1. C6Mn2P6Ru (P-31m, no. 162): r2SCAN (remark: not the ground state) highest spin magnetic moment among all atomic sites 4.278 Bohr magnetons
2. Ag2BaS2Se2Sn (C2, no. 5), -2% biaxial strain parallel to (001): TM elastic strain energy 3.381 meV/atom, mean in-plane stress (negative in compression) -1.021 GPa
3. O7Sr2V2 (C2/m, no. 12): revM06 calculated VBM–CBM gap 7.0 eV [experimental value: O7Sr2V2 (P-1): band gap = 2.97 eV (powder, UV-visible absorption edge)]
4. Ir3Ta (P63/mmc, no. 194): HSE06 minimum optical phonon frequency ω_min at the Γ point (imaginary modes negative) 114.7 1/cm
5. La2NiPd (P4/mmm, no. 123): PBEsol (remark: without LO-TO splitting) highest-frequency Γ mode without LO–TO splitting 125 1/cm
6. Co2SnZn (Fm-3m, no. 225): PBEsol (remark: without LO-TO splitting) highest-frequency Γ mode without LO–TO splitting 232 1/cm
7. Ga5Sb3Te3 (Pmm2, no. 25): PBEsol cell volume per atom 30 A^3/atom
8. In4P2AsSb (P3m1), -3% biaxial strain in the (0001) plane, other dimensions held: r2SCAN (remark: without LO-TO splitting) highest-frequency Γ mode without LO–TO splitting 339 1/cm
9. wolframite-type O4ScTa: r²SCAN+D3(BJ) minimum optical phonon frequency ω_min at the Γ point (imaginary modes negative) 116.9 1/cm, mean clamped-ion dielectric constant 4.664, static refractive index n(0) averaged over directions 2.160
10. BiLiTe2 (R-3m, no. 166): LDA electron effective mass m* 0.14 m_e
11. Sc4ZrTiIn6 (I4/mmm): PBEsol (remark: without LO-TO splitting) highest-frequency Γ mode without LO–TO splitting 249 1/cm
12. Al4Ta2Zr (I4/mmm, no. 139): r2SCAN E_f -0.4 eV atom⁻¹